ordered Cs0.25K0.25Rb0.5I0.5Br0.5 (space group I-4m2, no. 119); PBEsol+D3(BJ); V/N 43 Å³/atom
tetragonal YOCl (space group P4/nmm); DFT-PBE; V/N 17 Å³/atom; vs experiment: volume = 16.75 Å³/atom (diffraction)
PdCo2 (space group P63/mmc, no. 194); PET-OMat-S (machine-learned potential); V/N 13 Å³/atom
GaAl2As3 (space group Imm2, no. 44); DFT-PBEsol; V/N 23 Å³/atom
BAl3P4 (space group Cc, no. 9); DFT (LDA); V/N 18 Å³/atom
HfSSe (space group C2/m); DFT (LDA); V/N 22 Å³/atom
LaNi4Pt (space group Cmmm, no. 65); optB88-vdW; V/N 15 Å³/atom
ordered Mg0.5CdZn0.5SO (space group Amm2, no. 38); DFT-PBEsol; V/N 19 Å³/atom
ordered Mg2Si0.5Ge0.5 (space group P4/mmm, no. 123); WC; V/N 22 Å³/atom
MoSeTe (space group Pmn21, no. 31); PBE+D3(BJ); V/N 22 Å³/atom
CaMg2Bi2 (space group P-3m1, no. 164); DFT-PBEsol; V/N 29 Å³/atom; vs experiment: volume = 29.57 Å³/atom (173 K, diffraction)
BN (boron nitride) (space group P-6m2, no. 187); rev-vdW-DF2; V/N 9 Å³/atom; vs experiment: BN (F-43m): volume = 5.91 Å³/atom (diffraction)
ordered Al0.25Ga0.75As0.75P0.25 (space group R3m, no. 160); r2SCAN+D3(BJ); V/N 22 Å³/atom
Li3AuS2 (space group Ibam); DFT-PBEsol; V/N 17 Å³/atom; vs experiment: volume = 17.04 Å³/atom (153 K, diffraction)
NiRu3Si8 (space group Pm-3m, no. 221); SevenNet-0 (machine-learned potential); V/N 15 Å³/atom
GaB3P4 (space group P-43m); DFT (LDA); V/N 13 Å³/atom